crystal, space group, system, functional, volume per atom [Å3/atom], lab value
rhombohedral potassium iodate, "R3m, rhombohedral", optimized starting from the rhombohedral R3 phase, r²SCAN, 17.6, KIO3 (P1): volume 17.76 Å³/atom (diffraction)